Calculated properties

monoclinic CsAsSe2 in Cm was studied in HSE06 hybrid DFT, where its volume equals 46.0 Å^3/atom. In the lab, CsAsSe2 (Pbca) shows a volume of 34.04 Å³/atom (diffraction).
cubic Sr3PbO4 (strontium lead oxide) in Pm-3m was studied in r2SCAN meta-GGA, where its volume equals 17.3 Å^3/atom.
tetragonal ThZrF8 (thorium zirconium fluoride) in P-42m was studied in r2SCAN meta-GGA, where its volume equals 12.7 Å^3/atom.
Sb2O3 in Iba2 was studied in r2SCAN meta-GGA, where its volume equals 17.4 Å^3/atom. Experiment gives Sb2O3 (Fd-3m) a volume of 17.34 Å³/atom (diffraction).
Within r²SCAN+rVV10, orthorhombic LaNiC2 (lanthanum nickel carbide) in Amm2 is found to have a volume of 13.8 Å^3/atom.
Within r²SCAN+rVV10, monoclinic InI3 (indium iodide) in P21/c is found to have a volume of 42.9 Å^3/atom.
Within GGA-PBEsol, Ti2AlC MAX phase is found to have a volume of 13.6 Å^3/atom.
Within r²SCAN+D4, LaBiS2I2 in Pmm2 is found to have a volume of 38.0 Å^3/atom.
monoclinic SiO2 in C2/m was studied in r2SCAN meta-GGA, where its volume equals 18.6 Å^3/atom. In experiments on SiO2 (C2/m), the volume is 20.74 Å³/atom (diffraction).
Ba3CuAg in P-6m2 was studied in r2SCAN meta-GGA, where its volume equals 45.0 Å^3/atom.
hexagonal LaPd7B2 (lanthanum palladium boride) in P-6m2 was studied in r2SCAN meta-GGA, where its volume equals 18.3 Å^3/atom.
Th2SnH4 in I4/mcm was studied in r2SCAN meta-GGA, where its volume equals 14.2 Å^3/atom.
Within r2SCAN meta-GGA, rhombohedral Pt3In2S2 (platinum indium sulfide) in R-3m is found to have a volume of 19.4 Å^3/atom.
rhombohedral Rb3TmU3O12 (rubidium thulium uranium oxide) in R-3m was studied in r2SCAN meta-GGA, where its volume equals 16.4 Å^3/atom.
hexagonal LuTaN2 (lutetium tantalum nitride) in P63/mmc was studied in r2SCAN meta-GGA, where its volume equals 11.6 Å^3/atom.
Within r²SCAN+D4, orthorhombic LaAgSeCl2 in Cmcm is found to have a volume of 26.1 Å^3/atom.
Within r2SCAN meta-GGA, rhombohedral NaAsF6 is found to have a volume of 13.7 Å^3/atom.
Within r²SCAN+rVV10, Na2BrCl5 in R-3m is found to have a volume of 24.5 Å^3/atom.
orthorhombic Ni5Te4 (nickel telluride) in Pmm2 was studied in r2SCAN meta-GGA, where its volume equals 19.1 Å^3/atom.
orthorhombic CuZn2GaS4 (copper zinc gallium sulfide) in Pmn21 was studied in r2SCAN meta-GGA, where its volume equals 19.1 Å^3/atom. Measurements on CuZn2GaS4 (I-42m) find a volume of 19.03 Å³/atom (299 K, diffraction).
Within GGA-PBEsol, cubic Th2CdTe (thorium cadmium telluride) in Fm-3m is found to have a volume of 27.4 Å^3/atom.
Within vdW-DF3-opt2, TaSeS2 in P21/m is found to have a volume of 19.0 Å^3/atom.
Within r²SCAN+rVV10, ilmenite-type NiMnO3 in R-3 is found to have a volume of 9.2 Å^3/atom.
Within r²SCAN+D4, monoclinic TeIBr in P21 is found to have a volume of 36.0 Å^3/atom.
Within r2SCAN meta-GGA, Na2ZnNiO4 in P2/c is found to have a volume of 10.0 Å^3/atom.
orthorhombic Mg2Ru2SiB in F222 was studied in r2SCAN meta-GGA, where its volume equals 14.8 Å^3/atom.
DyOBr in P4/nmm was studied in r²SCAN+D4, where its volume equals 20.3 Å^3/atom.
cubic RbTl3Br4 (rubidium thallium bromide) in Pm-3m was studied in r2SCAN meta-GGA, where its volume equals 38.2 Å^3/atom.
Within r2SCAN meta-GGA, tetragonal Hf2NiRh5 intermetallic in P4/mmm is found to have a volume of 14.6 Å^3/atom.
Within r2SCAN meta-GGA, tetragonal RhHg2 intermetallic in I4/mmm is found to have a volume of 18.8 Å^3/atom. Experimentally, RhHg2 (P4/mmm) has a volume of 20.70 Å³/atom (diffraction).
Within r2SCAN meta-GGA, tetragonal Li2BeCl4 (lithium beryllium chloride) in I-42m is found to have a volume of 21.8 Å^3/atom.
Within rev-vdW-DF2, orthorhombic MoBr2F2 in Cmmm is found to have a volume of 20.9 Å^3/atom.